First-principles data

## CrBaK2As2 [C2/m, no. 12]
r2SCAN meta-GGA results
computed bandgap energy: 0.00 eV

## Al2Cs3F9 [R3m, no. 160]
DFT-LDA results
calculated density: 4.48 g cm⁻³

## AlAsO4 [Cmcm]
r2SCAN meta-GGA results
volume per atom: 10.5 Å³/atom
experiment: AlAsO4 (P3121): volume = 13.66 Å³/atom (diffraction)

## CsB2F7 [P2_1/m, no. 11]
r2SCAN0 results
computed minimum direct band gap: 11.46 eV
calculated density: 2.77 g cm⁻³
energy relative to competing phases: -6 meV atom⁻¹

## NiGa2 [Fm-3m], no spin
r2SCAN meta-GGA results
bulk modulus B0: 123 GPa

## Ni2KGeP [P2_1/m, no. 11]
r2SCAN meta-GGA results
calculated density: 4.31 g cm⁻³
crystal binding energy relative to isolated atoms: 3.90 eV/atom
total DOS at the Fermi energy: 0.358 per eV per atom

## Ga4Fe8Th [I4/mmm, no. 139]
r2SCAN meta-GGA results
magnetic moment per atom: 1.51 Bohr magnetons per atom

## ZnSc3C4 [Immm, no. 71]
r2SCAN meta-GGA results
bulk modulus B0: 159 GPa